Calculated properties

We ran DFT (r2SCAN) on MnCuSeI in I212121, orthorhombic and found that its maximal altermagnetic spin-splitting energy is 0.29 eV, its mean altermagnetic band splitting is 0.062 eV and its energy gain of the most stable altermagnetic configuration over the lowest non-altermagnetic one is 10.7 meV per magnetic atom. When ScTh2PSe4 in C2/c is calculated with hybrid DFT (HSE06), the calculated energy band gap is 1.32 eV. As measured, YCCl (C2/m) has a band gap of 0 eV (a metal, no gap). We ran DFT-PBE on YCCl in C2/m, monoclinic and found that its calculated energy band gap is 0.00 eV. We ran DFT (r2SCAN) on RbB6 in Pm-3m, cubic and found that its net magnetic moment μ is 0.00 μB/atom. In the lab, OsSbS (P21/c) shows a density of 10.35 g/cm³ (arsenopyrite type, 298 K, X-ray density). We ran vdW-DF3-opt2 on OsSbS in P21/c, monoclinic and found that its D_calc is 10.16 g/cm3 and its E_compound − E_competing phases is -37 meV atom⁻¹. We ran r2SCAN+rVV10 on MgBF6H in Cmme, orthorhombic (orbitals: B F H Mg) and found that its energy of exfoliation is 12.6 meV/Å², its relative B-s weight at the valence band edge of the isolated layer is 0.0 %, its B p-projected share of the highest occupied states of the isolated monolayer is 0.0 %, its relative F-s weight at the valence band edge of the isolated layer is 0.0 %, its F p-projected share of the highest occupied states of the isolated monolayer is 99 % and its relative H-s weight at the valence band edge of the isolated layer is 0.0 %. When Be2SeS in I-42d, tetragonal is calculated with diffusion Monte Carlo on cohesion (with LDA's fixed nodes), the diffusion Monte Carlo cohesive energy is 4.20 eV atom⁻¹. We ran DFT (r2SCAN) on CoNa2OTe in Ima2, orthorhombic and found that its largest atom-resolved magnetic moment is 2.24 μ_B, its spontaneous magnetization is 0.00 T and its energetic preference for ferromagnetism over the lowest-lying alternative ordering is -79 meV per magnetic atom. When AlFeCo2 in F-43m, cubic is calculated with DFT (r2SCAN), the V/N is 11.3 Å3/atom. When Lu2Co17 in R-3m (transition: Curie) is calculated with PBE force theorem, mean field, the TC (MFA, magnetic force theorem) is 1501 K. We ran r2SCAN+U on V2MnO5 in Cc, monoclinic and found that its calculated minimum direct band gap is 0.41 eV. When Zr4GdC5 in P4/nmm, tetragonal is calculated with DFT (r2SCAN), the modulus of rigidity (G) is 128 GPa and the Young modulus is 312 GPa. We ran DFT (r2SCAN) on VFeCo2 in Fm-3m and found that its enthalpy of formation is -0.15 eV atom⁻¹. We ran HSE06+D3 on TcAg2I6 in R-3, rhombohedral and found that its V/N is 31.4 Å3/atom. When Be2NiCo in Fm-3m, cubic (element: Be, temperature: 1200, vacancies: 2) is calculated with PET-MAD, by classical dynamics (remark: an upper limit), the log10 of the Be tracer diffusion coefficient (or its upper bound) at 1200 K with 2% Be vacancies, from MD with a universal interatomic potential is -8.11 cm²/s. Measurements on Rb2GeF6 (P63mc) find a volume of 16.35 Å³/atom (diffraction). We ran DFT (r2SCAN) on hexagonal Rb2GeF6 in P63mc, hexagonal and found that its V/N is 16.3 Å3/atom.